{"formula": "HgK₂SnTe₄", "sg": "I4̄2m", "case": "neutral Va_Hg", "xc": "r²SCAN+rVV10", "change in total cell magnetization due to one vacancy [μB]": 0.00}
{"formula": "NdCu2Sn2", "sg": "C2/m", "case": "(100) surface, sites: 1", "xc": "RPA, on RPBE's structures", "RPA adsorption energy of S [eV]": -1.29}
{"formula": "NiPW(112̄1) surface", "sg": "P6̄2m", "xc": "DFT-r2SCAN", "remark": "on the NiP side of (11−21), next to W", "E_a(H₂S* dissociation, r2SCAN) [eV]": 0.27, "r2SCAN transition-state energy for H₂S dissociation [eV]": -0.963}
{"formula": "anti-Ruddlesden–Popper As₂Ca₄O(1 1 0) surface", "sg": "I4/mmm", "xc": "r²SCAN+rVV10", "specific surface energy [J m-2]": 0.93}
{"formula": "AlSbTeZn", "sg": "P3m1", "xc": "DFT-HSE06", "computed band gap [eV]": 1.51}
{"formula": "AsCeS", "sg": "Pnma", "xc": "DFT-r2SCAN", "shear modulus of elasticity [GPa]": 48, "tensile modulus [GPa]": 118}
{"formula": "N₂WY", "sg": "C2/m", "xc": "DFT-r2SCAN", "mass per unit volume [g/cm³]": 10.59, "cohesive energy [eV/atom]": 6.46, "DOS(E_F) [per eV per atom]": 0.15}
{"formula": "N₅Zr₈(3 1 0) surface", "sg": "C2/m", "xc": "DFT-r2SCAN", "specific surface energy [J m-2]": 2.31}
{"formula": "Bi₂S₆Ta₃", "sg": "P6₃/mcm", "xc": "DFT-r2SCAN", "mean atomic volume [Å³/atom]": 22.7}
{"formula": "SnTe₅(101̄1) surface", "sg": "P3̄m1", "xc": "r²SCAN+rVV10", "remark": "perhaps lowered by a distortion", "specific surface energy [J m-2]": 0.32}
{"formula": "La2AlS", "sg": "Cmcm", "case": "neutral Al vacancy", "xc": "DFT-r2SCAN", "change in total cell magnetization due to one vacancy [μB]": 0.00}
{"formula": "V2Al5Ge5", "sg": "Cmcm", "case": "(021) surface", "xc": "DFT-PBEsol", "specific surface energy [J m-2]": 1.09}
{"formula": "1T-SSeTi", "sg": "P3m1", "xc": "r²SCAN+rVV10", "interlayer slip barrier per unit area [meV Å⁻²]": 3.02, "energy barrier for interlayer sliding at the more resistant gap if two exist [meV Å⁻²]": 3.02}
{"formula": "Ga2Te5", "sg": "I4/m", "xc": "r²SCAN+rVV10", "remark": "no self-trapped carrier was found", "stabilization energy due to electron self-trapping [eV]": 0.00, "self-trapping energy of a metal- or metalloid-centered electron polaron [eV]": 0.00}
{"formula": "Au₅Pd₇", "sg": "C2/m", "case": "compare: mixture", "xc": "BEEF-vdW", "energy of formation ΔE_f at the BEEF-vdW level [eV/atom]": -0.053, "standard deviation σ_BEEF of the formation energy E_f [eV/atom]": 0.017, "ensemble error estimate for the energy with respect to the mixture of competing phases [meV per atom]": 1, "share of ensemble functionals that energetically favor it over the mixture of competing phases [%]": 0.00}
{"formula": "ZrTi2O6", "sg": "P1", "xc": "HSE06 with spin-orbit coupling", "ΔE_g (smallest vertical gap minus band gap, HSE06 with SOC) [eV]": 0.00, "spin–orbit lowering of the HSE06 gap E_g [eV]": 0.00}
{"formula": "Co3Ge2Si", "sg": "P1", "case": "(001) surface", "xc": "DFT-r2SCAN", "remark": "on the second side of (001), O next to Co and Ge, H to Co", "r2SCAN dissociative adsorption energy of H₂O (adjacent fragments) [eV]": -0.18}
{"formula": "Ge₂IrY", "sg": "Immm", "xc": "DFT-r2SCAN", "mean atomic volume [Å³/atom]": 18.9}
{"formula": "Ga₅Sb₃SnTe", "sg": "P1", "xc": "r²SCAN+rVV10", "magnetic moment [μB per atom]": 0.00}
{"formula": "Al₈CdGa₇Sb₁₆", "sg": "P1", "xc": "DFT-PBEsol", "mean atomic volume [Å³/atom]": 29.1}
{"formula": "Mn₃Ni₁₂Sb(0 0 1) surface", "sg": "P4/mmm", "xc": "RPBE", "RPBE ΔE_ads(*H) [eV]": -0.219, "E_ads of CO (RPBE) [eV]": -1.11, "ΔE_H* − ΔE_CO* from RPBE [eV]": 0.90}
{"formula": "AlCoU", "sg": "P6̄2m", "xc": "DFT-r2SCAN", "mass per unit volume [g/cm³]": 10.68, "energy relative to competing phases [meV per atom]": 69, "cohesive energy [eV/atom]": 4.88, "DOS(E_F) [per eV per atom]": 0.80}
{"formula": "L12 AlCu₃", "case": "Beᵢ", "xc": "DFT-r2SCAN", "remark": "sensitive to the k-mesh", "E_b of one added Be atom [eV]": -1.76}
{"formula": "GeSiS4", "sg": "P21/c", "xc": "DFT-r2SCAN", "shear modulus of elasticity [GPa]": 7, "tensile modulus [GPa]": 17}
{"formula": "Nb₄O₁₃Tl₄", "sg": "F4̄3m", "xc": "DFT-r2SCAN", "mass per unit volume [g/cm³]": 7.73, "energy relative to competing phases [meV per atom]": 45, "cohesive energy [eV/atom]": 5.58, "DOS(E_F) [per eV per atom]": 0.03}
{"formula": "calcium orthostannate (Ca₂SnO₄)", "sg": "Pbam", "xc": "DFT-PBEsol", "shear modulus of elasticity [GPa]": 67, "tensile modulus [GPa]": 172}
{"formula": "AcGe2", "sg": "I41/amd", "case": "(105) surface", "xc": "DFT-r2SCAN", "work function Φ [eV]": 3.47}
{"formula": "Bi₂CaTe₄", "sg": "R3̄m", "xc": "DFT-HSE06", "computed minimum direct band gap [eV]": 1.25, "computed band gap with SOC [eV]": 0.13}
{"formula": "Cl₂FNNd₂(0 1 0) surface", "sg": "Ibam", "xc": "DFT-r2SCAN", "specific surface energy [J m-2]": 0.29}
{"formula": "RuSb", "sg": "Pnma", "case": "(101) surface", "xc": "r²SCAN+rVV10", "work function Φ [eV]": 4.75}
{"formula": "magnesium oxide (MgO)", "xc": "DFT-r2SCAN", "mean atomic volume [Å³/atom]": 9.3, "experiment": "volume 9.31 Å³/atom (296 K, diffraction)"}
{"formula": "Ir₃Si₄", "sg": "Pnma", "xc": "DFT-r2SCAN", "mass per unit volume [g/cm³]": 11.27, "energy relative to competing phases [meV per atom]": -2, "cohesive energy [eV/atom]": 6.43, "DOS(E_F) [per eV per atom]": 0.11, "experiment": "density 11.36 g/cm³ (Rh3Si4 type, powder, X-ray density)"}